First-principles data

1. Pt4NiSi5 (space group P3m1): SevenNet-l3i5 (machine-learned potential) mean atomic volume 16 Å³/atom
2. SbAlPAs (space group P3m1): DFT-PBEsol mean atomic volume 27 Å³/atom
3. Ag2TaNbO6 (space group R-3): DFT-PBE mean atomic volume 12 Å³/atom
4. H2CdGeO4 (space group Pm): MACE-MPA-0 (machine-learned potential) mean atomic volume 9 Å³/atom
5. AuInSeTe (space group P3m1), at a pressure of 6 GPa: DFT-PBE mean atomic volume 28 Å³/atom
6. ramsdellite MnO2 (space group Pnma): SevenNet-0+D3(BJ) (machine-learned potential) (remark: not the ground state; doubtful: it relaxed to a cell whose proportions differ from the given one's by over 8%) mean atomic volume 10 Å³/atom; vs measured: volume = 9.96 Å³/atom (diffraction)
7. PbSi3C2Ge2 (space group Cmm2): DFT-PBE mean atomic volume 17 Å³/atom
8. In2Ga5N7 (space group I-4m2), -1.6% biaxial strain parallel to (001): SevenNet-0+D3(BJ) (machine-learned potential) mean atomic volume 12 Å³/atom
9. K2NaMn2O4 (space group Fddd): PBE+U mean atomic volume 16 Å³/atom
10. A15 V3Co: PET-OMat-S (machine-learned potential) mean atomic volume 13 Å³/atom
11. CuCo (space group P-3m1): PET-OMat-S (machine-learned potential) mean atomic volume 11 Å³/atom
12. W3FeNi2B (space group Fd-3m): DFT-PBE mean atomic volume 12 Å³/atom